We ran r2SCAN+SOC on a neutral vacancy on the tantalum sublattice (VTa) in TiTaGe (P31m, No. 157) (27-atom host supercell, chemical potentials taken from the elemental phases) (remark: doubtful: it includes the strain energy of another functional's geometry) and found that its formation energy is 2.02 eV.
We ran hybrid DFT (HSE06) on Mg2Ag4SnGeSe8 (C2, No. 5) (remark: doubtful: it includes the strain energy of another functional's geometry) and found that its E_form is -0.60 eV per atom.
We ran PBEsol+SOC on Sc2HfGa (P4/mmm, No. 123) and found that its density of states N(E) averaged over approximately EF ± 0.2 eV is 0.959 states/eV per atom.
When TlIn2N3O6 (C2, No. 5) is calculated with rSCAN, the me* is 0.95 m_e.
When the (100) face of HfZr2TiO8 (Imm2, No. 44) (t_film = 10.1 Å) is calculated with DFT (r2SCAN) (remark: doubtful: a label or description may not fit the structure that was computed), the electron affinity χ is 5.06 eV.
We ran DFT (r2SCAN) on the (110) face of TiNbMnRu (F-43m, No. 216) (t_film = 4.3 Å) (remark: doubtful) and found that its average nearest-neighbor distance is 2.547 Å, its z_max − z_min of the slab's atomic positions is 2.388 Å and its shortest interatomic contact is 2.504 Å.
When La substituting for W in W (Im-3m) (1 in 32) is calculated with DFT (PBEsol), the ΔE_sub is 3.90 eV.
When TaRh (Pmma, No. 51) is calculated with PBEsol+SOC (remark: without LO-TO splitting), the highest optical phonon frequency at Γ is 211 cm-1.
We ran DFT (PBEsol) on the (101) face of Sc5Ru4In (P4/mmm, No. 123) (t_film = 9.4 Å) and found that its density of states N(E) averaged over approximately EF ± 0.2 eV is 0.872 states/eV per atom.
We ran PBEsol+DMFT on Ti2NbMn3 (P4/mmm, No. 123) and found that its maximum PM-phase persistent d-shell moment is 1.166 μ_B and its largest unscreened (instantaneous) d-shell local moment is 2.319 μ_B.
We ran PET-OMat-S (machine-learned potential) on a neutral Ti vacancy (4-fold site) in Ti5Ni4P4 (P-1) (26-atom cell, from the pure elements) and found that its formation energy is 2.72 eV.
We ran HSE12 on TaMoIr3Co3 (Amm2) and found that its calculated band gap is 0.00 eV.
We ran DFT (LDA) on the (100) face of Pb5S3SeTe (Imm2, No. 44) (t_film = 8.5 Å) and found that its ionisation energy is 4.57 eV.
When neutral antisite indium on the palladium sublattice (InPd) (next to 3 Hf, 3 In, 4 Pd and 1 Zr) in HfZrPd4In2 (P-6m2, No. 187) (32-atom host supercell, chemical potentials taken from the elemental phases) is calculated with hybrid DFT (HSE06) (remark: doubtful: it includes the strain energy of another functional's geometry), the formation energy is 1.05 eV.
We ran DFT (PBEsol) on Sr2CaAg3 (P-3m1, No. 164) and found that its E_form is -0.24 eV per atom.
When ScTaFe4 (F-43m) is calculated with r2SCAN-L, the density of states N(E) averaged over approximately EF ± 0.4 eV is 0.717 states/eV per atom, the spin polarisation near the Fermi level is -1.42 % and the maximum atom-resolved spin moment is 2.065 μ_B. In the lab, ScTaFe4 (alloy, P63/mmc) shows an ordered moment of 0.38 μB (for Fe, 1.5 K, neutron powder diffraction).